TaMnPd6 in P-6m2
functional: PET-OMat-S (machine-learned potential)
formation enthalpy: -0.38 eV atom⁻¹

Mg4La2NdCu4 in Immm
functional: MACE-MPA-0 (machine-learned potential)
remark: doubtful: it relaxed to a cell whose proportions differ from the given one's by over 8%
bulk elastic modulus: 46 GPa

CoInSn in P4mm, at 4 GPa
functional: DFT-LDA
density of states within about 0.2 eV of the Fermi energy: 0.666 states/eV per atom
near-E_F spin polarization: -20.11 %
largest atomic spin magnetic moment: 0.475 μ_B

MnNi5Pt2 in Cmmm
functional: DFT (PBEsol)
formation enthalpy: -0.11 eV atom⁻¹

Hf2ZrSiO8 in Pm, on the lattice of Hf2ZrTiO8
functional: DFT (PBEsol)
remark: doubtful
reciprocal of the direction-averaged inverse hole effective mass: 3.158 m0

Zn2Pb2SSe2Te in Amm2
functional: DFT (PBEsol)
remark: doubtful
reciprocal of the direction-averaged inverse hole effective mass: 0.552 m0

Fe3S4 in C2/m
functional: DFT (PBEsol)
density of states within about 0.2 eV of the Fermi energy: 0.721 states/eV per atom
near-E_F spin polarization: 15.81 %
largest atomic spin magnetic moment: 0.382 μ_B
measured: Fe3S4 (Fd-3m): ordered moment 3.25 μB (for Fe, on the octahedral site, the larger of the two, at 10 K, by neutron powder diffraction)

delafossite AgAlO2 in R-3m
functional: r2SCAN meta-GGA
V/N: 11.0 Å³/atom
measured: AgAlO2 (P63/mmc): volume 11.09 Å³/atom (diffraction)

Cd4HgMgSe4Te2 in Pmm2, P = 4.5 GPa
functional: HSE06 hybrid DFT
V/N: 28.3 Å³/atom

CIN in P4/nmm
functional: PET-MAD-S 1.6+D3(BJ) (machine-learned potential)
remark: without LO-TO splitting
maximum zone-center phonon frequency (no LO-TO splitting): 2147 cm⁻¹
measured: CIN (R3m): highest zone-centre phonon 2172 cm⁻¹ (78 K, Raman)

BPt in Cmcm
functional: r²SCAN+rVV10
density of states within about 0.2 eV of the Fermi energy: 0.335 states/eV per atom
Fermi velocity averaged over the Fermi surface: 5.892 10⁵ m/s

C4H3N3 in Pc, at 3 GPa
functional: SCAN
calculated smallest direct gap: 4.580 eV

HMgRaSb in P3m1
functional: PET-MAD-S 1.6 (machine-learned potential)
formation enthalpy: -0.81 eV atom⁻¹

Nb2O9Pb4 in P6_3/m
functional: r2SCAN meta-GGA
reciprocal of the direction-averaged inverse hole effective mass: 1.112 m0

Cr3Ge in P63/mmc
functional: TASK
density of states within about 0.2 eV of the Fermi energy: 0.721 states/eV per atom

Ba2IrO4 in I4/mmm
functional: DFT-LDA
density of states within about 0.2 eV of the Fermi energy: 0.497 states/eV per atom

ordered In0.5Al0.5P0.5Sb0.5 in P-4m2, in the GaAlPSb lattice
functional: r2SCAN meta-GGA
shear modulus (VRH average): 30.71 GPa
modulus of elasticity (Hill average): 83.29 GPa
elastic stiffness constant C11: 150.2 GPa
elastic stiffness constant C12: 58.45 GPa
elastic stiffness constant C13: 82.04 GPa

Sc2TiZnN in P4/mmm
functional: r2SCAN meta-GGA
calculated band gap: 0.00 eV

CoInMn2 in F-43m, +2.4% equibiaxial strain in (001), other strain components zero
functional: SOGGA
remark: doubtful
net magnetic moment μ: 0.44 μB per atom
measured: unstrained CoInMn2 (F-43m): saturation moment per atom 0.475 μB (polycrystal, 5 K, SQUID)

ordered Zr0.75Ti0.25S2 in Cmmm
functional: r2SCAN meta-GGA
formation enthalpy: -1.61 eV atom⁻¹

FeHf2Sn2Zr4 in Amm2
functional: DFT (PBEsol)
V/N: 20.5 Å³/atom

Hf3SeTe5 in P3m1
functional: rev-vdW-DF2
density of states within about 0.2 eV of the Fermi energy: 0.270 states/eV per atom

Nb5Pt in C2/m
functional: r2SCAN meta-GGA
softest optical mode frequency at q = 0 (negative if unstable): 105.1 cm⁻¹

C8H18N2O4 in C2/m, P = 2 GPa
functional: vdW-DF
electron band mass: 2.66 m0